Calculated properties

| Compound | Symmetry | Case | Functional | Remark | Result | experimental value |
|---|---|---|---|---|---|---|
| lutetium bismuth aluminum oxide LuBiAl2O6 | No. 155 | - | RPBE | - | electron band mass 0.41 m_e | - |
| iridium monosilicide (IrSi) | No. 221 | - | PET-OMAD-S (machine-learned potential) | - | mean atomic volume 13.1 Å3/atom | IrSi (Pnma): volume = 13.99 Å³/atom (diffraction) |
| PbCl2 | Fm-3m | -1.5% uniaxial strain along [110] | DFT (PBEsol) | - | strain energy 0.537 meV per atom; σ_uniaxial (tensile > 0) -0.410 GPa | - |
| Mg5S4Se | No. 160 | - | DFT (PBE) | - | hole conductivity effective mass (directional harmonic mean) 0.674 m_e | - |
| Ni2SeTe | P-6m2 | - | revPBE | - | mean atomic volume 17.3 Å3/atom | - |
| barium strontium ruthenium oxide BaSrRu2O6 | No. 123 | - | SevenNet-l3i5 (machine-learned potential) | - | formation energy -1.72 eV atom⁻¹ | - |
| CsH2O4Sb | No. 4 | - | revPBE | - | mean atomic volume 19.8 Å3/atom | - |
| Zr2SnPtTe8 | - | sheet | DFT (PBE) | - | mean NN distance 2.808 angstrom; geometric thickness (center to center of the outermost atoms) 3.599 angstrom; lattice parameter a 7.971 angstrom; cell parameter along the b axis 14.12 angstrom; Te-site bond length averaged over the 3 nearest neighbours 2.890 angstrom | - |
| Al2As7Ga6Sb | No. 156 | - | DFT (PBE) | doubtful: it includes the strain energy of another functional's geometry | formation energy -0.33 eV atom⁻¹ | - |
| cobalt(I) fluoride (CoF) | No. 225 | at 10 GPa | vdW-DF-cx | - | net magnetic moment μ 1.08 Bohr magnetons per atom | - |
| sphalerite (zinc monosulfide) | - | - | revPBE | - | VRH Poisson's ratio 0.285; longitudinal sound velocity v_l (polycrystalline) 5.229 km s⁻¹; polycrystalline transverse sound velocity 2.866 km s⁻¹; Debye temperature from elastic constants 347.1 K | Poisson's ratio = 0.29 (sphalerite, CVD material), longitudinal speed of sound = 5.51 km/s (β), transverse speed of sound = 2.56 km/s (sphalerite, mean value for mineral), Debye temperature = 315 K (zincblende) |
| hcp palladium | No. 194 | - | optB86b-vdW | - | mean atomic volume 15.0 Å3/atom | Pd (Fm-3m): volume = 14.75 Å³/atom (diffraction) |
| Ge2O6Sn | No. 5 | - | DFT (r2SCAN) | - | shortest O nearest-neighbour distance 1.737 angstrom; d_max from O to its first coordination shell 1.949 angstrom | - |
| CdMoO6Se | No. 113 | - | rev-vdW-DF2 | - | volumetric mass density 5.220 g/cm3; mean NN distance 1.819 angstrom; lattice parameter a 5.219 angstrom; lattice parameter c 8.956 angstrom; Se-site bond length averaged over the 4 nearest neighbours 1.920 angstrom | - |
| α′-CoFe | - | -1% uniaxial strain along [110] | MEAM (force field) | - | lowest q = 0 optical phonon frequency ν_opt (minus sign if imaginary) 283.1 cm⁻¹ | - |
| Au-Ag-Ni-In compound AuAg2NiIn | No. 160 | - | DFT (PBEsol) | - | formation energy 0.09 eV atom⁻¹ | - |
| Be-Ru-Pt compound Be2RuPt | No. 123 | at 2 GPa | CHGNet 0.3.0 (machine-learned potential) | without LO-TO splitting | top zone-centre optical mode 413 cm⁻¹ | - |
| gallium aluminum nitride Ga3AlN4 | No. 160 | - | DFT (PBE) | - | theoretical E_g^dir 2.184 eV | Ga3AlN4 (alloy, P63mc): band gap = 3.95 eV (film, 106 nm, 300 K, spectroscopic ellipsometry) |
| indium gallium antimonide In2GaSb3 | No. 156 | - | DFT (PBEsol) | - | C33 86.71 GPa; C44 20.44 GPa; VRH Poisson's ratio 0.284; Vickers hardness H_V from an empirical formula 3.436 GPa; longitudinal sound velocity v_l (polycrystalline) 3.656 km s⁻¹; polycrystalline transverse sound velocity 2.009 km s⁻¹ | - |
| InGaAlAs3 | Cm | +1% uniaxial strain along [001] | PBEsol+D3 | - | theoretical E_g^dir 0.626 eV | - |
| cadmium gallium nitride Cd3GaN | No. 221 | - | DFT (PBE) | - | formation energy 0.50 eV atom⁻¹ | - |
| GePdPtSi | No. 6 | - | DFT (r2SCAN) | - | mean density of states in a window of roughly ±0.2 eV centred on E_F 0.259 states/eV per atom | - |
| CuIn5O8 | F-43m | - | DFT (r2SCAN) | - | mean density of states in a window of roughly ±0.4 eV centred on E_F 0.204 states/eV per atom | - |
| 1T-SSeSn | - | - | PBE+D3(BJ) | - | formation energy -0.44 eV atom⁻¹ | - |